Computed values

With HSE06, we obtain for Ca3PdAs2 (space group Pnma, no. 62) a computed energy gap of 0.70 eV.
Calculations on Zr6P2O (space group C2/m, no. 12) with r2SCAN yield a computed energy gap of 0.00 eV.
With r2SCAN, we obtain for Cd4Zn11CrSe16 (space group I222, no. 23) a computed energy gap of 0.49 eV.
With HSE06+D3, we obtain for chalcopyrite AgInSe2 a computed energy gap of 1.00 eV. As measured, it has a band gap of 1.18 eV.
With r2SCANh, we obtain for NiIrO4 (space group Cmmm, no. 65) a computed energy gap of 0.38 eV.
Calculations on AgCu7Ga8O16 (space group P1, no. 1) with DD-r2SCANH with spin-orbit coupling yield a computed energy gap of 1.91 eV.
With r2SCAN+rVV10, we obtain for Pb2TeO5 (space group C2/c) a computed energy gap of 2.68 eV.
Calculations on SiO2 (space group Ibam, no. 72) (start: r²SCAN) with GW (G₀W₀@r2SCAN) yield a computed energy gap of 9.60 eV. In experiments on SiO2 (phase not stated), the band gap is 9.0 eV (indirect).
With HSE06, we obtain for defect chalcopyrite HgIn2Te4 a computed energy gap of 1.31 eV. Experiment gives it a band gap of 0.86 eV.
With HSE06, we obtain for Er3Cu3Sb4 (space group I-43d, no. 220) (remark: 4f levels left out) a computed energy gap of 0.65 eV.
Calculations on La2MoO6 (space group I41/acd, no. 142) with DD-r2SCANH with spin-orbit coupling yield a computed energy gap of 4.84 eV. Experiment gives La2MoO6 (I41/acd) an optical gap of 3.65 eV (at an unstated temperature, by reflection spectroscopy, on a powder).
Calculations on Mg2GeSiN4 (space group Pmn21) with HSE06 yield a computed energy gap of 3.96 eV.
Calculations on GaPSe2S2 (space group P222, no. 16) with HSE06 yield a computed energy gap of 2.57 eV.
With HSE06 with spin-orbit coupling, we obtain for Ca2Ge (space group Pnma) a computed energy gap of 0.73 eV.
Calculations on ZrTa11Si24 (space group C2, no. 5) with r2SCAN yield a computed energy gap of 0.00 eV.
Calculations on ZnZrNb2O8 (space group P2, no. 3) with r2SCAN yield a computed energy gap of 3.74 eV.
Calculations on pyrite-type CdO2 with HSE06 yield a computed energy gap of 3.15 eV.
Calculations on Ba8Sr7Bi8In8TiO48 (space group P1) with B3LYP yield a computed energy gap of 1.16 eV.
With DD-RSH-CAM with spin-orbit coupling, we obtain for MgIn2S4 (space group P4122) a computed energy gap of 2.52 eV.
With HSE06, we obtain for AcI3 (space group P63/mmc) a computed energy gap of 2.95 eV.
Calculations on BaCa7Ti16O40 (space group Fmm2, no. 42) with r2SCANh yield a computed energy gap of 4.51 eV.
Calculations on Bi16O25 (space group I-42m) with HSE06 yield a computed energy gap of 0.59 eV.
Calculations on PrBi2O4Br (space group P4/mmm, no. 123) with HSE06 (remark: 4f levels left out) yield a computed energy gap of 2.10 eV.
Calculations on BiCuTe2 (space group Pnma, no. 62) with HSE06 with spin-orbit coupling yield a computed energy gap of 0.42 eV.